crystal & space group & case & method & remark & result & experimental value \\
\hline
Pb₂Fe₂OS₂F₂ & I4/mmm, tetragonal & - & GGA-PBEsol & - & density of states N(E) averaged over approximately EF ± 0.2 eV 0.477 states/eV per atom; electron spin polarization in an energy window around EF -34.72 %; max. atomic spin moment ms 2.957 μB & - \\
Li₂HgSnSSe₃ & Cm, monoclinic & - & PET-OMAD-S (machine-learned potential) & - & average volume per atom 24.8 Å3/atom & - \\
magnesium scandium zirconium oxide (MgSc₂ZrO₆) & R3, rhombohedral & - & GGA-PBEsol & - & incompressibility 169 GPa & - \\
sodium zinc antimonide & P6̄m2, hexagonal & - & PET-MAD-S 1.6 (machine-learned potential) & - & incompressibility 32 GPa & - \\
2H-silicon carbide & P6₃mc, hexagonal & -1.6% uniaxial strain along [1-100] & GGA-PBEsol & without LO-TO splitting & top zone-centre optical mode 834 1/cm & unstrained SiC (3-layer polytype, F-43m): highest zone-centre phonon 795 cm⁻¹ (Raman) \\
cesium rubidium gold phosphide (Cs₃RbAu₂P₂) & Pm, monoclinic & -3% biaxial strain in the (001) plane & GGA-PBEsol & without LO-TO splitting & top zone-centre optical mode 311 1/cm & - \\
Zr-Cd-Ag compound Zr₄CdAg & P4/mmm, tetragonal & - & rMS-RPBEl & - & E_form -0.14 eV atom⁻¹ & - \\
InN & F-43m & -3% biaxial strain in the (110) plane & r²SCAN & - & average volume per atom 15.1 Å3/atom & unstrained InN (P63mc): volume 15.39 Å³/atom (diffraction) \\
BaHSI & P6₃mc, hexagonal & - & WC & - & incompressibility 20 GPa & - \\
Mo-Ti-Al compound MoTiAl₂ & P4/mmm, tetragonal & - & r²SCAN & - & calculated density 5.338 g/cm^3; average nearest-neighbour interatomic distance 2.709 Å; a-axis length 3.831 Å; length of lattice vector c 4.191 Å; average Ti-site bond length (12 nearest neighbors) 2.796 Å & - \\
L12 Ni₃Sn & - & +3% biaxial strain in the (001) plane, other dimensions held & HSE & without LO-TO splitting & top zone-centre optical mode 227 1/cm & - \\
RbNiSbF₆ & P3, trigonal & - & HSE & - & max. atomic spin moment ms 1.783 μB & - \\
Cd₄SSeTe₂ & P3m1, trigonal & - & PBEsol+D3(BJ) & - & GH 11.84 GPa; E_Hill 33.22 GPa; elastic modulus C11 72.37 GPa; elastic modulus C12 50.69 GPa; elastic modulus C13 45.36 GPa & - \\
MgZn₄S₃Te₂ & Imm2, orthorhombic & -1% uniaxial strain along [100] & r²SCAN & - & static dielectric constant κ 9.2 & - \\
tin germanide (SnGe₇) & P4̄m2, tetragonal & - & DFT-LDA & without LO-TO splitting & top zone-centre optical mode 279 1/cm & Ge0.875Sn0.125 (alloy, diamond cubic, biaxially strained, Fd-3m): highest zone-centre phonon 295 cm⁻¹ (film, 125 K, Raman spectroscopy) \\
Zr₄CN₃ & R3̄m, rhombohedral & +1.5% shear strain between [0001] and [1-100] & r²SCAN & without LO-TO splitting & top zone-centre optical mode 598 1/cm & - \\